Calculated properties

SOGGA run on ordered BeS₀.₅Se₀.₅ (P-4m2), external pressure of 3 GPa finished: mean atomic volume = 14.9 Å³/atom
SevenNet-0 (machine-learned potential) run on Pd3Pt3GeSi2 (P-6) finished: mean atomic volume = 15.1 Å³/atom
DFT-r2SCAN run on Y2Pt6B (Fm-3m) finished: mean atomic volume = 16.3 Å³/atom
HSE12 run on Sc₂HfTe₄ (Cmmm) finished: mean atomic volume = 27.6 Å³/atom
PET-OMAD-S (machine-learned potential) run on Ga3AlB3N7 (R3m), at 4 GPa finished: mean atomic volume = 8.7 Å³/atom
DFT-r2SCAN run on ordered Cd₀.₇₅Zn₀.₂₅S₀.₅Te₀.₅ (P3m1), external pressure of 1.5 GPa finished: mean atomic volume = 27.7 Å³/atom
PET-OMAD-S (machine-learned potential) run on SrAg₂S₂ (P-3m1) finished: mean atomic volume = 21.3 Å³/atom
optPBE-vdW run on ordered Sn₀.₇₅Ge₀.₂₅S₀.₅Se₁.₅ (P3m1) finished: mean atomic volume = 26.0 Å³/atom
DFT (LDA) run on KNO₂ (Imm2) finished: mean atomic volume = 16.8 Å³/atom; vs measured: KNO2 (Cm): volume 18.41 Å³/atom (diffraction)
SevenNet-0 (machine-learned potential) run on Cd₃Se₂Te (P3m1), ε_biax = +1.5% in the (0001) plane finished: mean atomic volume = 32.5 Å³/atom
DFT-r2SCAN run on Li2ThBr2I4 (C2/m) finished: mean atomic volume = 42.1 Å³/atom
DFT-r2SCAN run on Ti₂V₃ (Fmmm) finished: mean atomic volume = 14.8 Å³/atom